Computed values

Q: What does MACE-MPA-0 (machine-learned potential) give for Ti7Cu3Al4 (P4mm)?
A: The C44 is 93.24 GPa.

Q: What does PET-OMAD-S (machine-learned potential) give for MgZnSe2 (P4/mmm)?
A: The C44 is 35.71 GPa, the Voigt-Reuss-Hill Poisson ratio ν_VRH is 0.264, the longitudinal wave velocity of the polycrystalline aggregate is 4.790 km s⁻¹, the aggregate shear-wave velocity V_S is 2.714 km s⁻¹ and the Debye temperature Θ_D from the average sound velocity is 335.1 K.

Q: What does LDA give for WMoS2Te2 (P-6m2) (remark: doubtful)?
A: The C44 is 24.18 GPa and the Voigt-Reuss-Hill Poisson ratio ν_VRH is 0.186.

Q: What does PET-OMat-S (machine-learned potential) give for Ti5CoAl10 (P4mm)?
A: The C44 is 88.88 GPa, the Voigt-Reuss-Hill Poisson ratio ν_VRH is 0.233, the longitudinal wave velocity of the polycrystalline aggregate is 7.358 km s⁻¹, the aggregate shear-wave velocity V_S is 4.341 km s⁻¹ and the Debye temperature Θ_D from the average sound velocity is 574.8 K.

Q: What does PET-OMat-S (machine-learned potential) give for MgY4ScOs2 (R-3m)?
A: The C44 is 14.56 GPa, the Voigt-Reuss-Hill Poisson ratio ν_VRH is 0.401, the longitudinal wave velocity of the polycrystalline aggregate is 3.673 km s⁻¹, the aggregate shear-wave velocity V_S is 1.496 km s⁻¹ and the Debye temperature Θ_D from the average sound velocity is 178.7 K.

Task: estimate the r2SCAN+rVV10 result for fcc aluminum.
Answer: C44 45.61 GPa, Voigt-Reuss-Hill Poisson ratio ν_VRH 0.307, longitudinal wave velocity of the polycrystalline aggregate 7.263 km s⁻¹, aggregate shear-wave velocity V_S 3.831 km s⁻¹ and Debye temperature Θ_D from the average sound velocity 508.0 K
Experimentally, Al (Fm-3m) has a C44 of 28 GPa (fcc), a Poisson's ratio of 0.345 (293 K, isotropic aggregate), a longitudinal speed of sound of 6.42 km/s (polycrystal, 295 K), a transverse speed of sound of 3.08 km/s (polycrystal, 293 K) and a Debye temperature of 428 K (referred to 0 K).

Q: What does PET-MAD-S 1.6 (machine-learned potential) give for MgZn2PAs (P3m1)?
A: The C44 is 20.62 GPa.

Q: What does GFN1-xTB (tight binding) give for SnSi5 (P3m1)?
A: The C44 is 30.51 GPa, the Voigt-Reuss-Hill Poisson ratio ν_VRH is 0.297, the estimated Vickers hardness (empirical correlation) is 5.388 GPa, the longitudinal wave velocity of the polycrystalline aggregate is 6.348 km s⁻¹, the aggregate shear-wave velocity V_S is 3.412 km s⁻¹ and the Debye temperature Θ_D from the average sound velocity is 396.6 K.

Q: What does CHGNet 0.3.0 (machine-learned potential) give for TiBiSc2O6 (R3)?
A: The C44 is 36.44 GPa, the Voigt-Reuss-Hill Poisson ratio ν_VRH is 0.374, the longitudinal wave velocity of the polycrystalline aggregate is 5.433 km s⁻¹, the aggregate shear-wave velocity V_S is 2.434 km s⁻¹ and the Debye temperature Θ_D from the average sound velocity is 350.3 K.

Q: What does SevenNet-l3i5 (machine-learned potential) give for cadmoselite (cadmium selenide)?
A: The C44 is 11.62 GPa, the Voigt-Reuss-Hill Poisson ratio ν_VRH is 0.366, the longitudinal wave velocity of the polycrystalline aggregate is 3.429 km s⁻¹, the aggregate shear-wave velocity V_S is 1.578 km s⁻¹ and the Debye temperature Θ_D from the average sound velocity is 170.4 K.
Experiment gives it a C44 of 13.4 GPa, a Poisson's ratio of 0.37, a longitudinal speed of sound of 3.57 km/s (single crystal, low temperature, resonant Brillouin scattering), a transverse speed of sound of 1.54 km/s (single crystal, 300 K, piezoelectrically active shear mode) and a Debye temperature of 180 K.

Q: What does PET-OMat-S (machine-learned potential) give for In2GaP3 (P3m1)?
A: The C44 is 31.24 GPa, the Voigt-Reuss-Hill Poisson ratio ν_VRH is 0.267, the estimated Vickers hardness (empirical correlation) is 5.195 GPa, the longitudinal wave velocity of the polycrystalline aggregate is 4.948 km s⁻¹, the aggregate shear-wave velocity V_S is 2.791 km s⁻¹ and the Debye temperature Θ_D from the average sound velocity is 317.9 K.

Task: estimate the PET-OMAD-S (machine-learned potential) result for Ga2TeS (R-3m).
Answer: C44 18.21 GPa, Voigt-Reuss-Hill Poisson ratio ν_VRH 0.363, longitudinal wave velocity of the polycrystalline aggregate 3.782 km s⁻¹, aggregate shear-wave velocity V_S 1.753 km s⁻¹ and Debye temperature Θ_D from the average sound velocity 213.2 K

Task: estimate the revPBE result for silver (Ag) (Fm-3m).
Answer: C44 36.98 GPa, Voigt-Reuss-Hill Poisson ratio ν_VRH 0.358, longitudinal wave velocity of the polycrystalline aggregate 3.375 km s⁻¹, aggregate shear-wave velocity V_S 1.588 km s⁻¹ and Debye temperature Θ_D from the average sound velocity 201.5 K
Experiment gives it a C44 of 43.7 GPa (single crystal), a Poisson's ratio of 0.38 (fcc), a longitudinal speed of sound of 3.6 km/s (approximate), a transverse speed of sound of 1.59 km/s (polycrystal, 293 K) and a Debye temperature of 215 K (fcc, 298 K).

Q: What does MACE-MPA-0+D3(BJ) (machine-learned potential) give for CuPt-ordered In2PAs (R3m)?
A: The C44 is 20.05 GPa, the Voigt-Reuss-Hill Poisson ratio ν_VRH is 0.337, the estimated Vickers hardness (empirical correlation) is 3.580 GPa, the longitudinal wave velocity of the polycrystalline aggregate is 4.344 km s⁻¹, the aggregate shear-wave velocity V_S is 2.153 km s⁻¹ and the Debye temperature Θ_D from the average sound velocity is 239.1 K.

Q: What does MACE-MPA-0 (machine-learned potential) give for MgSnN2 (R3m)?
A: The C44 is 46.56 GPa, the Voigt-Reuss-Hill Poisson ratio ν_VRH is 0.309, the longitudinal wave velocity of the polycrystalline aggregate is 6.489 km s⁻¹, the aggregate shear-wave velocity V_S is 3.414 km s⁻¹ and the Debye temperature Θ_D from the average sound velocity is 464.9 K.

Q: What does PET-OMat-S (machine-learned potential) give for TiSi4C5 (P3m1)?
A: The C44 is 56.31 GPa.